DFT results

Formula; Symmetry; System; Theory; Remark; Result; experiment
IrN₂; P2₁/c, #14; phosphorus atom occupying a nitrogen lattice site (PN) (site 1 of 2), 1 in 32; hybrid DFT (HSE06); doubtful: it includes the strain energy of another functional's geometry; substitutional energy -0.51 eV; -
Cd₃Hg₃S₅Te; P3m1, #156; neutral vacancy on the cadmium sublattice (VCd) (site 2 of 3), 36-atom cell; DFT-PBEsol; -; calculated occupied-unoccupied gap 0.000 eV; -
MoSn₅; I4/mcm, #140; -; DFT-PBEsol; -; K0 83 GPa; -
Ta₂MnRu(110) surface; P4/mmm, #123; 6.5 Å film; DFT (r2SCAN); doubtful: it includes the strain energy of another functional's geometry; E_surf 2.71 J/m²; -
Co₂AgSn₄(10-11) surface; R-3m, #166; 3.6 Å film; DFT (r2SCAN); -; "mean nearest-neighbour distance 2.506 Å; slab thickness between the outermost nuclei 1.884 Å; smallest interatomic separation 2.448 Å"; -
InSnSb(11-20) surface; R3m, #160; 6.3 Å film; hybrid DFT (HSE06); doubtful: it includes the strain energy of another functional's geometry; E_surf 0.27 J/m²; -
Mo2GaC; R3m; (11-20) surface, 6.0 Å film; DFT (r2SCAN); -; near-Fermi-level density of states (DOS, window half-width ≈ 0.2 eV) 0.804 states/eV per atom; -
Sb₂AsS₂; C2/m, #12; aluminum atom occupying an antimony lattice site (AlSb) (3-fold site), 1 in 12; rVV10; -; substitutional energy -0.12 eV; -
TaV₅Nb; P-1, #2; -; PET-OMat-S (machine-learned potential); -; volume per atom 15.0 A^3/atom; -
Cs2NaYCl6; Fm-3m; -; SevenNet-0 (machine-learned potential); -; heat of formation -2.23 eV atom⁻¹; formation enthalpy = -2400 kJ/mol (ideal cryolite (elpasolite), cubic, single crystal, 298 K, solution calorimetry with thermochemical cycle)
Ca₂ScBiO₆(010) surface; P2₁/c, #14; 11.5 Å film; MS1; -; calculated band gap 1.79 eV; -
CsFeF4; P4/nmm; Rb substituting for Cs (site 2 of 2), 1 in 4; PBEsol+DMFT; not the ground state; "largest lasting magnetic moment of any d shell in the paramagnetic regime 4.800 μ_B; largest instantaneous d-shell moment m_inst 4.818 μ_B"; -
Ru₂Ir₃Zn(110) surface; P4/mmm, #123; 3.8 Å film; HSEsol; -; near-Fermi-level density of states (DOS, window half-width ≈ 0.2 eV) 1.045 states/eV per atom; -
BaAlAs₂O₈; P-3m1, #164; -; MACE-MPA-0 (machine-learned potential); -; heat of formation -2.02 eV atom⁻¹; -
WAs₂; C2/m, #12; gold atom occupying a tungsten lattice site (AuW), 1 in 12; DFT-PBEsol; -; substitutional energy 1.88 eV; -
Ir₂PdGa₃(110) surface; P4/mmm, #123; 6.2 Å film; DFT (r2SCAN); -; E_surf 1.54 J/m²; -
Ga₄B₂As₅Sb; P3m1, #156; neutral vacancy on the arsenic sublattice (VAs) (site 1 of 5), 36-atom cell; DFT (r2SCAN); -; "mean outward displacement of first-shell atoms from the defect site 0.519 Å; greatest distance moved by any host atom 0.602 Å"; -
MgCdZn2Te4; Amm2; Al substituting for Zn, 1 in 8; hybrid DFT (HSE06); doubtful: it includes the strain energy of another functional's geometry; substitutional energy 1.46 eV; -
ZnSnO₃; R32, #155; germanium atom occupying a tin lattice site (GeSn), 12.5% Ge; DD-r2SCANH; -; "calculated widest gap in the density of states around EF 4.145 eV; calculated occupied-unoccupied gap 4.145 eV"; ZnSnO3 (phase not stated): band gap = 3.5 eV (1e+20 carriers per cm³)
InSbS₄; P2/m, #10; two-dimensional (2D) nanosheet, 2 layers; rev-vdW-DF2; -; cleaving energy 0.31 J/m²; -
LaInZnTeSe₂; Pm, #6; -; DFT (r2SCAN); -; me* 0.29 m0; -
RhCo₃(311) surface; Pm-3m, #221; 4.3 Å film; DFT (r2SCAN); -; work function 4.65 eV; -
Co₄PdNi(110) surface; Amm2, #38; 6.4 Å film; DFT-PBEsol; -; work function 4.76 eV; -
Mg₆Ir₂Rh; P-3m1, #164; -; PBEsol+DMFT; -; "largest lasting magnetic moment of any d shell in the paramagnetic regime 0.032 μ_B; largest instantaneous d-shell moment m_inst 0.907 μ_B; mass enhancement m*/m 1.014"; -
Y₆As₅Bi; C2/m, #12; neutral interstitial oxygen (Oᵢ), 36-atom cell; DFT (r2SCAN); -; greatest distance moved by any host atom 0.577 Å; -
Ta4CrFe3; P4/mmm; neutral C interstitial, 32-atom cell, from the pure elements; MS1; doubtful: it includes the strain energy of another functional's geometry; E_form -0.09 eV; -
In₂AlAs₃(110) surface; C222₁, #20; 5.6 Å film; HISS; doubtful: the cells may differ in a second way, such as a distortion that only some of them made, so their differences needn't come from the stated change; ionization potential (IP) 4.91 eV; -
KZn₄P₃(11-20) surface; R-3m, #166; 6.0 Å film; DFT (r2SCAN); -; conduction band minimum below the vacuum level 3.55 eV; -
Rb2OsCl4Br2; I4/mmm; (101) surface, 11.6 Å film; hybrid DFT (HSE06); doubtful: this k-mesh is coarse for a metal; ionization potential (IP) 5.97 eV; -
Sr₄ZnIn; -; (110)-oriented film, about 8 Å thick; optB88-vdW; -; near-Fermi-level density of states (DOS, window half-width ≈ 0.2 eV) 0.868 states/eV per atom; -
ZrPdIn₅; P4/mmm, #123; -; DFT (LDA); -; near-Fermi-level density of states (DOS, window half-width ≈ 0.4 eV) 0.497 states/eV per atom; -
orthorhombic F2 I1 K1 O2; Pca2_1, orthorhombic; iridium-on-iodine substitution, on 1 of 4 sublattice sites; r2SCAN+D3(BJ)-ATM; -; "net spin magnetic moment per cell 2 μ_B; highest spin magnetic moment among all atomic sites 0.776 μ_B"; -